| Crystal | Symmetry | System | Method | Remark | Result | expt. |
|---|---|---|---|---|---|---|
| CsTlBr2 | R-3m | - | GGA-PBEsol | - | theoretical widest gap near the Fermi level 3.063 eV; theoretical gap between filled and empty levels 3.063 eV | - |
| NiTa2O6 | P42/mnm | Bi substituting for Ta, 1 in 8 | DD-RSH-CAM | - | theoretical widest gap near the Fermi level 3.590 eV; theoretical gap between filled and empty levels 3.590 eV; net spin moment of the cell 8 μB; largest spin moment on one atom 1.852 μB | - |
| MgCdHg<sub>6</sub>S<sub>8</sub> | P-42m, tetragonal | Se<sub>S</sub> defect (next to 1 Cd and 3 Hg), 1/16 substitution | HSE | - | theoretical widest gap near the Fermi level 1.000 eV; theoretical gap between filled and empty levels 1.000 eV | - |
| Sn<sub>3</sub>O<sub>4</sub> | P2<sub>1</sub>/c, monoclinic | - | PBE0-1/3 | - | theoretical widest gap near the Fermi level 3.556 eV; theoretical gap between filled and empty levels 3.556 eV | Sn3O4 (P21/c): band gap 2.61 eV (nanostructure, diffuse reflectance) |
| half-Heusler TiPtGe | F-43m | Bi substituting for Pt, 12.5% Bi | r²SCAN | - | theoretical widest gap near the Fermi level 0.236 eV; theoretical gap between filled and empty levels 0.000 eV | - |
| CaScAsO | Pmma, orthorhombic | - | r²SCAN0 | - | theoretical widest gap near the Fermi level 1.304 eV; theoretical gap between filled and empty levels 1.304 eV | - |
| HfTi<sub>2</sub>SiO<sub>8</sub> | Cmm2, orthorhombic | Bi<sub>Ti</sub> defect (site 2 of 2), 1/4 substitution | HSE | doubtful: a missing or small moment may come from starting with too little spin, or none | theoretical widest gap near the Fermi level 1.173 eV; theoretical gap between filled and empty levels 0.000 eV; net spin moment of the cell 0.000 μB; largest spin moment on one atom 0.000 μB | - |
| Y<sub>2</sub>CoS<sub>2</sub>Te<sub>2</sub>O<sub>14</sub> | P-1, triclinic | Lu<sub>Y</sub> defect, 1/4 substitution | HSE | - | theoretical widest gap near the Fermi level 4.706 eV; theoretical gap between filled and empty levels 4.706 eV; net spin moment of the cell 6 μB; largest spin moment on one atom 2.695 μB | - |
| Na<sub>2</sub>GaI<sub>3</sub> | C2/m, monoclinic | - | r²SCAN | - | theoretical widest gap near the Fermi level 2.883 eV; theoretical gap between filled and empty levels 2.883 eV | - |
| BaRh<sub>2</sub>F<sub>12</sub> | P-1, triclinic | - | HISS | doubtful | theoretical widest gap near the Fermi level 3.079 eV | - |
| W<sub>3</sub>MoS<sub>6</sub>Se<sub>2</sub> | Imm2, orthorhombic | Te<sub>Se</sub> defect, 1/4 substitution | evGW0@PBEsol | - | theoretical widest gap near the Fermi level 1.151 eV; theoretical gap between filled and empty levels 1.151 eV | - |
| Y<sub>2</sub>ZnGeN<sub>4</sub> | Pm, monoclinic | - | B3PW91 | - | theoretical widest gap near the Fermi level 2.129 eV; theoretical gap between filled and empty levels 2.129 eV | - |
| Lu<sub>4</sub>Zr<sub>3</sub>O<sub>12</sub> | P1, triclinic | Sc<sub>Lu</sub> defect (site 4 of 4), doped with 25% scandium | LC-ωPBE+SOC | - | theoretical widest gap near the Fermi level 11.54 eV; theoretical gap between filled and empty levels 11.54 eV | - |
| Ga<sub>2</sub>Te<sub>3</sub> | I4<sub>1</sub>md, tetragonal | - | M08-SO | - | theoretical widest gap near the Fermi level 3.489 eV; theoretical gap between filled and empty levels 3.489 eV | Ga2Te3 (F-43m): band gap 1.1 eV (298 K) |
| RbKAu<sub>2</sub>S<sub>2</sub> | Amm2, orthorhombic | As<sub>S</sub> defect (6-fold site), 1/8 substitution | HSE | - | theoretical widest gap near the Fermi level 1.455 eV; theoretical gap between filled and empty levels 1.208 eV; net spin moment of the cell 1 μB; largest spin moment on one atom 0.354 μB | - |
| ZrGe2Si3N8 | Cc | - | LDA | - | theoretical widest gap near the Fermi level 2.915 eV; theoretical gap between filled and empty levels 2.915 eV | - |